Computed values

| Compound | Symmetry | System | expt. | Functional | Remark | Computed smallest direct gap [eV] |
|---|---|---|---|---|---|---|
| cubic boron nitride | - | ε_biax = -0.5% in the (111) plane | BN (hexagonal (h-BN), P63/mmc): smallest direct gap 6.45 eV (film, doped, 300 K, photocurrent excitation spectroscopy) | DFT-PBEsol | - | 8.781 |
| B3 aluminum antimonide | - | - | smallest direct gap 2.22 eV (300 K, optical) | PBE0 | - | 3.085 |
| lithium cyanamide | I4/mmm | at p = 9 GPa | - | GW (G0W0@PBE) | - | 5.976 |
| YScAlN₃ | P3m1 | - | - | B3LYP | - | 3.064 |
| cubic aluminum phosphide | - | ε_biax = +1% in the (001) plane | unstrained AlP (F-43m): smallest direct gap 3.62 eV | DFT-r2SCAN | - | 3.781 |
| cubic strontium fluoride | Fm3̄m | ε_biax = -3.6% in the (001) plane | - | GW (G0W0@PBE) | - | 10.33 |
| GaAl₂BN₄ | I4̄2m | ε_biax = +0.8% in the (100) plane | - | DFT (LDA) | - | 3.015 |
| cubic boron arsenide | - | ε_[111] = +1.2%, uniaxial | unstrained BAs (F-43m): smallest direct gap 4.12 eV (298 K, ellipsometry) | GW (G0W0@PBE) | - | 3.895 |
| 4H-zinc sulphide | - | - | band gap 3.85 eV (4H) | DFT-PBEsol | - | 2.122 |
| C | Fd-3m | +2% biaxial strain in the (001) plane, other dimensions held | unstrained C (diamond, Fd-3m): smallest direct gap 7.02 eV (single crystal, 295 K, type IIb, optical) | GW (G0W0@PBEsol) | - | 6.858 |
| Ga₂AlP₂Sb | Cm | - | - | HSE06@PBE | - | 1.467 |
| β-potassium bismuth sulfide | - | - | KBiS2 (alloy, Fm-3m): band gap 1.23 eV (diffuse reflectance) | HSE06@PBE | - | 2.463 |
| ScAl2N3 | P3m1 | +2% uniaxial strain along [0001] | - | DFT-PBEsol | - | 3.001 |
| rock salt rubidium chloride | Fm3̄m | - | band gap 8.3 eV | SCAN | - | 5.552 |
| KO₃Br | R3m | ε_biax = +3.6% in the (0001) plane | - | HSE06@PBE | doubtful: the step to a band edge, which was taken from another method's bands, may not hold here | 5.476 |
| alpha-lithium aluminum oxide | R3̄m | at p = 1.5 GPa | - | GW (G0W0@PBE) | - | 9.453 |
| CuRhO₂ | R3̄m | - | - | DFT-PBE | - | 0.341 |
| half-Heusler ScPtSb | F-43m | - | - | DFT-PBEsol | - | 0.888 |
| cubic cesium silver bismuth chloride | - | at p = 2 GPa | - | HSE06@PBE | - | 3.851 |
| cubic gallium phosphide | - | at p = 1.5 GPa | GaP (zincblende, F-43m) at ambient pressure: smallest direct gap 2.8 eV (0 K) | DFT-PBE | - | 2.036 |
| cubic lithium sulfide | - | - | - | GW (G0W0@PBE) | - | 6.072 |
| antifluorite lithium selenide | Fm3̄m | ε_[001] = +1.6%, uniaxial | - | HSE06@PBE | - | 4.352 |
| ordered Sc₀.₅In₀.₅N | R3m | - | - | HSEsol | - | 2.334 |
| Li3Sb | Fm-3m | +1% uniaxial strain along [111], other dimensions held | Li3Sb (Fm-3m): smallest direct gap 3.1 eV (film, optical) | DFT-r2SCAN | - | 3.048 |
| wurtzite BP | P63mc | -1% biaxial strain in the (0001) plane | BP (F-43m): smallest direct gap 4.25 eV (film, photo- and electroreflectance) | DFT-PBE | - | 2.797 |
| HgZnSSe | R3m | - | - | DFT-HSE06 | - | 0.811 |
| half-Heusler niobium iron antimonide | - | at p = 6 GPa | - | GW (G0W0@PBE) | - | 0.928 |
| BeCdSSe | P3m1 | ε_biax = -2.25% in the (0001) plane | - | revPBE | - | 0.897 |
| GaBNP | P3m1 | ε_biax = +1.5% in the (0001) plane | - | HSE06@PBE | - | 1.269 |
| CdSnSe₂ | P4̄m2 | - | - | DFT-r2SCAN | - | 0.917 |
| rutile MgF2 | P42/mnm | at 6 GPa | MgF2 (P42/mnm) at ambient pressure: optical gap 11.8 eV (single crystal) | PBE+D3(BJ) | - | 7.391 |
| wurtzite gallium nitride | - | ε_biax = -1% in the (0001) plane | unstrained GaN (wurtzite, P63mc): band gap 3.4 eV (at Γ) | HSE06@PBE | - | 3.261 |